| formula | symmetry | case | method | remark | result | experiment |
|---|---|---|---|---|---|---|
| fluorite hafnium oxide | - | - | DFT (LDA) | - | calculated minimum direct band gap 3.727 eV | HfO2 (monoclinic, P21/c): smallest direct gap 5.61 eV (powder, 300 K, diffuse reflectance) |
| intermetallic Fe2Pt3CoNi2 | Pmm2 | - | SevenNet-0 (machine-learned potential) | - | V/N 13.0 A^3/atom | - |
| B-niobium pentoxide | - | - | PBE+D3(BJ) | - | formation energy per atom -2.69 eV atom⁻¹ | Nb2O5 (high-temperature form, P2/m): formation enthalpy -454 kcal/mol (298 K) |
| hafnium titanium germanide HfTiGe2 | Pmma | - | DFT-PBE | - | cell length a 7.615 Å; b 3.834 Å; c lattice constant 4.831 Å; density 8.749 g/cc; average distance from each atom to its closest neighbor 2.702 Å; shortest Hf–X distance (X in the first shell) 2.702 Å | - |
| Al2B4N5As | P3m1 | - | PBE+D3(BJ) | - | density 3.151 g/cc; average distance from each atom to its closest neighbor 1.684 Å; cell length a 2.591 Å; c lattice constant 21.95 Å; avg. NN distance at the As site (6 neighbors) 2.591 Å | - |
| Zr2MoN3 | P-3m1 | -2% biaxial strain in the (0001) plane | PET-OMAD-S (machine-learned potential) | - | strain energy 9.981 meV per atom; mean in-plane stress σ∥ (positive = tensile) -6.027 GPa | - |
| Ca3Ag3SbPAs | P-6 | -1% (0001) biaxial strain | DFT-PBEsol | - | (0001) out-of-plane strain 0.796 % | - |
| B2 RuZr | Pm-3m | - | PET-OMAD-S (machine-learned potential) | without LO-TO splitting | ω_max(Γ) 181 cm-1 | - |
| zinc-blende SiGe | - | - | DFT-PBEsol | - | hole conductivity effective mass (directional harmonic mean) 0.144 mₑ | - |
| indium aluminum arsenide InAl2As3 | Imm2 | - | MACE-MPA-0+D3(BJ) (machine-learned potential) | - | V/N 24.4 A^3/atom | - |
| intermetallic Ru2Co2PtAl5 | P4mm | uniaxial [001] strain of -2.4% | MACE-MPA-0 (machine-learned potential) | - | V/N 12.9 A^3/atom | - |
| In2TeSe | Cm | -1.2% (001) biaxial strain | PBE+D3(BJ) | - | cell length a 21.42 Å; b 4.135 Å; c lattice constant 8.937 Å; density 5.678 g/cc; average distance from each atom to its closest neighbor 2.719 Å; shortest In–X distance (X in the first shell) 2.660 Å | - |